DFT results

Compound; Space group; Case; Method; Theoretical energy gap [eV]; expt.
ordered Hf0.5Zr0.5S1.5Se0.5; #12; -; r2SCAN+D3(BJ); 1.0; -
MgSc2Au4In; -; (11-20)-oriented film, ~12 Å slab cut parallel to the {110} planes of the cubic parent structure; HSE06; 0.0; -
MnAgZn; P4/nmm; (110) surface, 7.9 Å film; r2SCAN; 0.0; -
La4AuBr5; #12; -; HSEsol; 0.0; -
Al5N2PAs2; #44; -; PBEsol; 0.0; -
Ti4GaC2Se (11-20) surface; #187; 4.7 Å slab; HSE06; 0.0; -
MnFeCoNi (100) surface; #119; 3.5 Å slab; HSE06; 0.0; -
ordered Ba0.5Sr1.5Zn (110) surface; #12; 4.3 Å slab; r2SCAN; 0.0; -
ordered Cd0.5Zn0.5Te; #26; -; HSE06; 1.8; -
Cu2Al; -; (001)-oriented film, approx. thickness 11 Å, In instead of the outermost Al; HSE06; 0.0; -
Ca2NF (001) surface; #227; 12.3 Å slab; PBEsol+D3(BJ); 1.8; -
wurtzite ZnTe; -; -; r2SCAN; 1.8; ZnTe (P63mc): band gap = 2.3 eV (nanostructure, micro-photoluminescence of single nanowires at room temperature)
SnPb2TeO4Br2; #38; -; MS0; 1.6; -
SrPt2ZnGe; -; (100)-oriented film, with a thickness of about 9 Å, orientation given in the ordered crystal's own axes; HSE12s; 0.0; -
La5Ir2Zn5 (100) surface; #12; 11.5 Å slab; MS-PBEl; 0.0; -
Rh6CuAl5 (010) surface; #65; 12.6 Å slab; HSE06; 0.0; -
V5MoMn4 (110) surface; #123; 8.1 Å slab; HSE06; 0.0; -
Al2W5; #166; -; PBEsol; 0.0; -
WRu2Ni2; Fmm2; -; HSE06; 0.0; -
Ba2SnTe3 (11-20) surface; #164; 7.1 Å slab; HISS+SOC; 1.0; -
β1-Ni3Si (311) surface; -; 5.2 Å slab; HSE06; 0.0; bulk Ni3Si (Pm-3m): band gap = 0 eV (metallic, no gap)
MnRhNiAl (110) surface; #216; 6.2 Å slab; r2SCAN; 0.0; -
In2GaAs3; #36; -; GW (G0W0 from r2SCAN); 0.6; -
Pb3SSeTe (100) surface; #12; 6.5 Å slab; HSE06; 0.4; -
Hf2GeN; #194; -; HSE06; 0.0; -
ordered FeCo2In0.25Ga0.75; #221; -; OFR2; 0.0; -
Ca3Mg2Al7 (100) surface; #12; 13.8 Å slab; HSE03; 0.0; -
BaCaZnP2 (100) surface; #36; 6.3 Å slab; HSE12s+SOC; 1.2; -
Cd2SnSe4; #82; -; SOGGA11-X; 3.3; -
LaOH (11-20) surface; #166; 6.0 Å slab; HSE06; 3.3; -
Pd6AuSb2 (010) surface; #12; 8.3 Å slab; HSE06; 0.0; -
SrGaN; P4/nmm; -; HSEsol; 0.0; -